compound	symmetry	expt.	theory	calculated Eg [eV]
Sr5Ta4O15	P-3m1	band gap 4.75 eV (powder)	HSE	4.51